{"formula": "ordered Zn0.25Cd0.75S", "sg": "Cm", "case": "+1% uniaxial deformation along [001]", "xc": "PET-OMat-S (machine-learned potential)", "volume [Å³/atom]": 24.7}
{"formula": "AgCuGa2Se4", "sg": "I-4", "case": "(001) in-plane biaxial strain of +2%", "xc": "PBE", "volume [Å³/atom]": 24.5}
{"formula": "GeSb2Se2Te2", "sg": "I-4m2", "case": "P = 2 GPa", "xc": "LDA", "volume [Å³/atom]": 26.1}
{"formula": "Hf2ZrTiO8", "sg": "I-4", "case": "+2.4% biaxial strain in the (100) plane", "xc": "PBEsol", "volume [Å³/atom]": 11.1}
{"formula": "W4S3Te5", "sg": "Pm", "xc": "r2SCAN+D3(BJ)", "volume [Å³/atom]": 23.9}
{"formula": "LaScB2O6", "sg": "R-3", "case": "+0.75% uniaxial deformation along [11-20]", "xc": "vdW-DF-C09", "volume [Å³/atom]": 11.7}
{"formula": "ordered Cd0.5Hg0.5Te", "sg": "R3m", "xc": "Stillinger-Weber (force field)", "volume [Å³/atom]": 33.8}
{"formula": "BeSrF4", "sg": "Pmmn", "xc": "rev-vdW-DF2", "volume [Å³/atom]": 13.9}
{"formula": "La2V6Co11", "sg": "R-3m", "xc": "PBE", "volume [Å³/atom]": 13.7}
{"formula": "NbVO5", "sg": "Pmn21", "case": "-2% uniaxial deformation along [010]", "xc": "PET-OMat-S (machine-learned potential)", "volume [Å³/atom]": 13.6}
{"formula": "LaGaAs", "sg": "I-4m2", "case": "(100) in-plane biaxial strain of -3%", "xc": "PBE+D3(BJ)", "volume [Å³/atom]": 22.9}
{"formula": "SrTiO3", "sg": "P4mm", "measured": "SrTiO3 (Pm-3m): volume = 11.91 Å³/atom (diffraction)", "xc": "PBEsol", "volume [Å³/atom]": 11.8}
{"formula": "Li2FeNi3O8", "sg": "R-3m", "xc": "SevenNet-l3i5 (machine-learned potential)", "volume [Å³/atom]": 9.9}
{"formula": "Au2In", "sg": "P63/mmc", "xc": "r2SCAN", "volume [Å³/atom]": 19.1}
{"formula": "LiSbO2", "sg": "P3m1", "case": "at 1 GPa", "xc": "LDA", "remark": "doubtful", "volume [Å³/atom]": 14.1}
{"formula": "Ba3ZnP2S", "sg": "P4/mmm", "case": "P = 1 GPa", "xc": "PET-MAD-S 1.6 (machine-learned potential)", "volume [Å³/atom]": 32.5}